Simulation summary

- NiAs-type barium oxide (P63/mmc, No. 194), -0.8% (11-20) biaxial strain: HSE06 lattice constant a 3.765 Å, lattice constant c 6.541 Å, density 6.295 g/cm³, mean distance to the nearest neighbour 2.712 Å, shortest distance from Ba to its first shell of neighbours 2.712 Å, longest distance from Ba to its first shell of neighbours 2.734 Å [measured: unstrained BaO (Fm-3m): density 5.992 g/cm³]
- Sc6Co3AsP2 (C2): r2SCAN lattice constant a 8.414 Å, lattice constant b 9.797 Å, lattice constant c 5.235 Å, density 4.824 g/cm³, mean distance to the nearest neighbour 2.517 Å, β of the conventional cell 111.5 °
- MoIr2Co (Ama2): r2SCAN lattice constant a 4.333 Å, lattice constant b 9.416 Å, lattice constant c 5.379 Å, density 16.32 g/cm³, mean distance to the nearest neighbour 2.624 Å, shortest distance from Mo to its first shell of neighbours 2.604 Å
- beta-silicon nitride (P63/m, No. 176), ε_[0001] = -0.8%, uniaxial: PBEsol lattice constant a 7.639 Å, lattice constant c 2.887 Å, density 3.193 g/cm³, mean distance to the nearest neighbour 1.734 Å, shortest distance from N to its first shell of neighbours 1.734 Å, longest distance from N to its first shell of neighbours 1.741 Å [measured: unstrained Si3N4 (β, P63/m): a = 7.595, c = 2.902 Å (X-ray diffraction), density 3.187 g/cm³ (X-ray density)]
- Ta4VWMn2 (P4/mmm, No. 123), +1% (001) biaxial strain: r2SCAN lattice constant a 3.142 Å, lattice constant c 12.52 Å, density 14.35 g/cm³, mean distance to the nearest neighbour 2.701 Å, shortest distance from Mn to its first shell of neighbours 2.683 Å, longest distance from Mn to its first shell of neighbours 2.684 Å
- In2Se3S2 (Cm, No. 8): r2SCAN+D3(BJ) lattice constant a 12.53 Å, lattice constant b 3.826 Å, lattice constant c 9.081 Å, density 4.870 g/cm³, mean distance to the nearest neighbour 2.542 Å, β of the conventional cell 123.8 °
- C4H9NO4Se (Pc), at 4.5 GPa: r2SCAN+D3(BJ) lattice constant a 6.361 Å, lattice constant b 4.619 Å, lattice constant c 11.72 Å, density 2.295 g/cm³, mean distance to the nearest neighbour 1.151 Å, shortest distance from Se to its first shell of neighbours 1.924 Å
- PdAu2 (Fmmm, No. 69): r2SCAN lattice constant a 4.122 Å, lattice constant b 4.125 Å, lattice constant c 11.76 Å, density 16.62 g/cm³, mean distance to the nearest neighbour 2.814 Å
- C20H8S2 (P21/c, No. 14), at p = 3 GPa: r2SCAN+D3(BJ) (remark: doubtful: two programs disagree under rVV10) lattice constant a 9.517 Å [measured: C20H8S2 (P21/c): a = 9.659, b = 4.373 Å (single crystal, 173 K, single-crystal X-ray diffraction, on the paper's own axes)]
- Au5Zn (P-62m, No. 189), ε_[0001] = -1.5%, uniaxial: r2SCAN lattice constant a 5.017 Å, lattice constant c 4.683 Å, density 17.09 g/cm³, mean distance to the nearest neighbour 2.853 Å, shortest distance from Au to its first shell of neighbours 2.828 Å, longest distance from Au to its first shell of neighbours 2.931 Å
- Li2CaZrAs4 (P4mm, No. 99), -0.75% (110) biaxial strain: r2SCAN lattice constant a 3.792 Å, lattice constant c 10.51 Å, density 4.889 g/cm³, mean distance to the nearest neighbour 2.667 Å, shortest distance from Ca to its first shell of neighbours 2.976 Å, longest distance from Ca to its first shell of neighbours 3.168 Å
- PtPd2Zn6 (C2/m, No. 12), -0.75% (001) biaxial strain: r2SCAN lattice constant a 8.867 Å, lattice constant b 3.842 Å, lattice constant c 8.028 Å, density 10.57 g/cm³, mean distance to the nearest neighbour 2.580 Å, shortest distance from Pd to its first shell of neighbours 2.565 Å
- Al5As2Sb3 (R-3m, No. 166), ε_[0001] = +1%, uniaxial: r2SCAN lattice constant a 3.833 Å, lattice constant c 50.45 Å, density 5.043 g/cm³, mean distance to the nearest neighbour 2.725 Å, shortest distance from Al to its first shell of neighbours 2.644 Å, longest distance from Al to its first shell of neighbours 2.908 Å
- Mg14Si5O24 (Pbam), +2% biaxial strain in the (001) plane: HSE06 lattice constant a 10.26 Å, lattice constant b 14.47 Å, lattice constant c 5.809 Å, density 3.331 g/cm³, mean distance to the nearest neighbour 1.826 Å, shortest distance from Mg to its first shell of neighbours 2.012 Å [measured: Mg14Si5O24 (Pbam): a = 10.048, b = 14.178, c = 5.868 Å (diffraction, on the paper's own axes); unstrained Mg14Si5O24 (anhydrous B, Pbam): density 3.435 g/cm³ (from X-ray cell)]
- In3GaTe2S2 (F222), at 1.5 GPa: r2SCAN lattice constant a 6.901 Å, lattice constant b 11.18 Å, lattice constant c 11.41 Å, density 5.531 g/cm³, mean distance to the nearest neighbour 2.791 Å, shortest distance from Ga to its first shell of neighbours 3.367 Å
- Bi4Se3Te3 (R3m, No. 160): HSE06+D3 lattice constant a 4.246 Å, lattice constant c 60.71 Å, density 7.649 g/cm³, mean distance to the nearest neighbour 2.998 Å, shortest distance from Bi to its first shell of neighbours 2.865 Å, longest distance from Bi to its first shell of neighbours 3.090 Å